Simulation summary

* orthorhombic Si3C2Ge (No. 44): LAK (remark: doubtful: it includes the strain energy of another functional's geometry) formation energy 0.19 eV per atom
* trigonal LaYO3 (No. 156): DFT-r2SCAN (remark: without LO-TO splitting) highest zone-center phonon frequency 492 cm⁻¹
* MgCd2Zn2Te5 (R3m): DFT-r2SCAN (remark: without LO-TO splitting) highest zone-center phonon frequency 275 cm⁻¹
* monoclinic PtCu3 (No. 12): N12 density of states within about 0.2 eV of the Fermi level 0.325 states/eV per atom, mean Fermi velocity 7.369 10⁵ m/s
* trigonal Si2CGe (No. 156): DFT-r2SCAN volume 15.2 Å³ per atom
* orthorhombic HfGeO4 (No. 65): DFT-PBEsol transverse speed of sound in a polycrystal 3.808 km/s, elastic Debye temperature 569.6 K
* hexagonal MgZnSn (No. 194): DFT-r2SCAN Drude plasma energy (mean over directions) 8.236 eV, Drude plasma energy (in the basal plane) 8.228 eV, Drude plasma energy (along c) 8.253 eV, resistivity times mean free path, ρλ (mean over directions) 9.352 10⁻¹⁶ Ω m², resistivity times mean free path, ρλ (in the basal plane) 9.330 10⁻¹⁶ Ω m², resistivity times mean free path, ρλ (along c) 9.398 10⁻¹⁶ Ω m²
* MgWO4 (Cmcm): optPBE-vdW volume 13.6 Å³ per atom [lab value: MgWO4 (P2/c): volume = 11.00 Å³/atom (diffraction)]